DFT results

Experiment gives BN (hexagonal (h-BN), P63/mmc) a smallest direct gap of 6.4 eV (film, 300 K, photocurrent spectroscopy). According to r2SCAN meta-GGA, w-BN [P63mc] (+2% uniaxial strain along [1-100]) has a theoretical E_g (direct) of 8.599 eV.
At the PET-OMat-S+D3(BJ) (machine-learned potential) level, MgZn3O4 [Pmm2] (-0.8% uniaxial strain along [100]) shows an energy difference ΔE with respect to the unstrained lattice of 0.276 meV atom⁻¹ and a stress along the uniaxial loading direction (positive for tension) of -0.931 GPa.
At the DFT (PBEsol) level, LaTiSc2O6 [R32] shows an average volume per atom of 12.3 Å³ per atom.
At the PET-MAD-S 1.6 (machine-learned potential) level, In5AlP6 [P3m1, No. 156] shows a shear modulus (VRH average) of 32.57 GPa, an isotropic Young's modulus in the Voigt–Reuss–Hill (VRH) scheme of 84.17 GPa, a C11 of 113.5 GPa, a C12 of 51.08 GPa, a C13 of 34.87 GPa and a C33 of 138.8 GPa.
At the PET-MAD-S 1.6 (machine-learned potential) level, HfW2MoN4 [P3m1, No. 156] (remark: without LO-TO splitting) shows an ω_max(Γ) of 585 cm-1.
According to BLYP+U, perovskite RbMnF3 [Pm-3m] (-1.5% biaxial strain in the (001) plane) has a largest on-site spin moment of 4.623 μB.
At the DFT-LDA level, Mo2S3Te [P-6m2, No. 187] (-2% biaxial strain in the (0001) plane) shows an average volume per atom of 18.1 Å³ per atom.
At the PBEsol+U level, CdZnTe2 [P-4m2, No. 115] (remark: without LO-TO splitting) shows an ω_max(Γ) of 172 cm-1.